Computed values

- orthorhombic C4H10N2O2 (Pnma), +0.8% (100) biaxial strain: r2SCAN+D3(BJ) directional harmonic mean hole mass ⟨1/mh*⟩⁻¹ 3.204 m_0
- octafluoronaphthalene (C10F8): LDA volume per atom 11.1 Å³/atom [observed: volume 11.76 Å³/atom (100 K, diffraction)]
- cubic TaGe (Fm-3m): PBEsol density of states within about 0.2 eV of the Fermi energy 0.619 states/eV per atom, mean magnitude of the group velocity on the Fermi surface 5.925 10⁵ m/s, arithmetic mean of the Voigt and Reuss shear moduli 65.60 GPa, Young's modulus E in the Hill approximation 173.9 GPa, elastic modulus C11 407.1 GPa, elastic modulus C12 46.14 GPa
- orthorhombic MnFeCo2Ni (Fmm2), +2.4% (001) biaxial strain: PBEsol longest center-to-vertex distance in the Co coordination polyhedron 2.450 Å, out-of-plane strain ε⊥ for the (001) orientation -1.870 %
- tetragonal Pb2RuTaO6 (P4/mmm): rMS-RPBEl magnetic moment per atom 0.10 Bohr magnetons per atom
- monoclinic CoNiHf3Si4 (Cm): PBEsol E_form -0.83 eV atom⁻¹
- orthorhombic VW3 (Immm), -2.4% (010) biaxial strain: LDA density of states within about 0.2 eV of the Fermi energy 0.423 states/eV per atom, mean magnitude of the group velocity on the Fermi surface 7.097 10⁵ m/s
- CdI2-type SiS2 (P-3m1), +4.5% shear strain between [0001] and [11-20]: r2SCAN+D3(BJ) (remark: doubtful) directional harmonic mean hole mass ⟨1/mh*⟩⁻¹ 0.588 m_0
- monoclinic C5H6O2 (P2_1/c), at 4.5 gigapascals: HSE06+D3(BJ) volume per atom 7.2 Å³/atom [observed: C5H6O2 (P21/c) at ambient pressure: volume 9.14 Å³/atom (163 K, diffraction)]
- orthorhombic ordered Sr0.5Ca0.5Y2O4 (Amm2), -2.4% (001) biaxial strain: r2SCAN a-axis length 10.74 Å, unit-cell edge length b 3.253 Å, lattice parameter c 11.26 Å, theoretical density 5.162 g cm⁻³, mean nearest-neighbour (NN) spacing 2.249 Å, shortest bond length from Ca to its first coordination sphere 2.298 Å
- monoclinic Mg5HgO6 (C2/m): HSE06 computed E_gap 3.02 eV
- cubic ordered NbVRuAl0.75Ga0.25 (P-43m), with the lattice vectors of Nb4Mn4Ru4Al3Ga: MS-PBEl magnetic moment per atom 0.74 Bohr magnetons per atom
- tetragonal MnGaGe (P4/nmm), +3.6% (001) biaxial strain: PBEsol a-axis length 4.019 Å, lattice parameter c 5.624 Å, theoretical density 7.213 g cm⁻³, mean nearest-neighbour (NN) spacing 2.492 Å, shortest bond length from Ge to its first coordination sphere 2.476 Å, longest center-to-vertex distance in the Ge coordination polyhedron 2.844 Å [observed: unstrained MnGaGe (P4/nmm): a = 3.966, c = 5.885 Å]
- orthorhombic HfZrMoTiO8 (P222): sX-LDA computed E_gap 2.14 eV
- tetragonal CeCoSb2 (P4/nmm), +1.6% biaxial strain parallel to (110), zero out-of-plane strain: PBEsol density of states within about 0.2 eV of the Fermi energy 1.101 states/eV per atom, degree of spin polarisation around EF -18.62 %, maximum atom-resolved spin moment 1.038 μB, E_strained − E_unstrained 6.325 meV atom⁻¹, average in-plane stress (σxx + σyy)/2 (tensile > 0) 2.927 GPa
- CoReAs2 (P63/mmc): MACE-MPA-0 (machine-learned potential) lowest zone-center optical phonon frequency (negative if imaginary) 73.49 cm⁻¹